ordered ZrSi0.5Ge1.5 in Cm, #8
functional: MACE-MPA-0 (machine-learned potential)
formation energy per atom: -0.61 eV per atom

NiFeSb in R3m, #160, Au atom occupying a Ni lattice site, sublattice concentration 1/8
functional: PBEsol
substitutional energy: 1.13 eV

Pd3Ru in Imm2, #44
functional: PBEsol
average distance from Pd to its 12 nearest neighbors: 2.722 Å

ordered W0.125Mo0.875N in Pmm2, #25, Sn atom occupying a Mo lattice site (site 3 of 5), sublattice concentration 1/14
functional: PBEsol
substitutional energy: 3.83 eV

rock salt strontium telluride, (110) slab, 4.8 Å thin film
functional: HSE06+D3(BJ)
ionization potential: 5.17 eV

Ni3Al4 in C2/m, #12, (001) slab, 4.5 Å thin film
functional: vdW-DF-cx
WF: 4.23 eV

AgRh3 in Pm-3m, #221
functional: PBEsol
calculated band gap: 0.00 eV

MgZnPI in P3m1, #156, (11-20) slab, 8.5 Å thin film
functional: PBEsol
surface energy γ: 0.30 J/m^2

ordered Si0.5Ge0.5 in P-6m2, #187
functional: PBEsol
calculated largest gap near EF: 0.347 eV
calculated highest occupied to lowest unoccupied eigenvalue gap: 0.347 eV
experiment: Si0.5Ge0.5 (alloy, amorphous): optical gap 1.43 eV (film, hydrogenated a-Si,Ge:H, about 50 at.% Ge, magnetron sputtered, Tauc plot)

RuCoSi2 in P21, (100) surface, 4.6 Å film
functional: PBEsol
WF: 4.68 eV

WRh3 in P63/mmc, #194, (0001) slab, 8.8 Å thin film
functional: PBEsol
remark: doubtful: it includes the strain energy of another functional's geometry
surface energy γ: 2.95 J/m^2

HfSn3Se8, sheet
functional: PBE
ionization potential: 5.96 eV

Ca3Rh4Sn13 in Pm-3n, Al substituting for Sn (12-fold site), 1 in 26
functional: r2SCAN
substitutional energy: 0.32 eV

RhNiAl2 in P4/mmm, #123, (110) slab, 8.4 Å thin film
functional: PBE
mean density of states in a window of roughly ±0.2 eV centred on EF: 0.472 states/eV per atom

ordered Sb2S1.5Te1.5 in C2/m, #12
functional: r²SCAN+D3(BJ)
calculated band gap: 0.00 eV

Mg3ZnO4 in Cmmm, neutral Zn-on-Mg antisite (site 2 of 2), 32-atom cell
functional: r2SCAN
mean outward NN displacement Δr around the defect: 0.023 Å
max. displacement of host atoms: 0.023 Å

hexagonal close-packed ruthenium, neutral Ru self-interstitial, 36-atom supercell, elemental reference states
functional: PET-OMAD-S (machine-learned potential)
formation enthalpy: 11.30 eV

Ga6P3Sb2As in C2, #5
functional: PET-OMAD-S (machine-learned potential)
polycrystalline longitudinal sound velocity: 4.778 km s⁻¹
S-wave velocity of the polycrystalline material: 2.728 km s⁻¹
θD from elastic constants: 316.9 K

MgInAlO4 in R3m, Si substituting for Al, 1 in 4
functional: r2SCAN
substitutional energy: 3.12 eV

ordered Ge0.5Sn0.5O2 in Cmmm, #65, (010) slab, 10.0 Å thin film
functional: HSE06@PBE
calculated min. direct gap: 2.616 eV

InGa2Al3As6 in Cm, #8, (010) slab, 6.1 Å thin film
functional: WC
ionization potential: 5.18 eV

wurtzite zinc oxide, (10-10) slab, 11.4 Å thin film
functional: PBE
surface energy γ: 0.86 J/m^2

HgZnSSe in R3m, #160
functional: PBE
remark: doubtful: the gap is so narrow that the bands may be inverted
harmonic average of the effective mass of holes over crystal directions: 0.080 m_0

CdZnSeTe in R3m, #160, (11-20) slab, 6.4 Å thin film
functional: r2SCAN
surface energy γ: 0.36 J/m^2

rock salt cadmium telluride
functional: PBEsol
V/N: 26.8 Å3/atom
experiment: CdTe (F-43m): volume 34.01 Å³/atom (diffraction)

KAuC2N2 in R-3, #148, Na atom occupying a K lattice site (site 1 of 2), sublattice concentration 1/6
functional: PBE
lattice constant a: 7.388 Å
lattice constant c: 26.40 Å
average nearest-neighbor distance at the 6-coordinate dopant site: 2.634 Å
volumetric strain based on volume per atom: -4.191 %

Ni2AuSn in Fm-3m, #225
functional: LDA
mean density of states in a window of roughly ±0.2 eV centred on EF: 0.558 states/eV per atom
average vF: 6.349 10⁵ m/s

HfZr2SnS8 in Cm, #8, two-dimensional (2D) nanosheet, 1L
functional: r²SCAN+rVV10
remark: doubtful: it includes the strain energy of another functional's geometry
formation energy per atom: -1.46 eV per atom

gallium oxide in R-3, #148, (11-20) slab, 7.6 Å thin film
functional: MACE-MPA-0 (machine-learned potential)
surface energy γ: 0.96 J/m^2

Ge2Si7C3 in Cm, neutral Si vacancy (site 7 of 7), 36-atom cell, from the pure elements
functional: r2SCAN
formation enthalpy: 3.30 eV

Y4In4AlGaN10 in P2/m, #10
functional: vdW-DF-cx
CBM effective mass: 0.17 m_0

FeCoNi in Imm2, #44, (100) slab, 3.7 Å thin film
functional: PBE
remark: doubtful
spin polarisation near the Fermi level: -69.75 %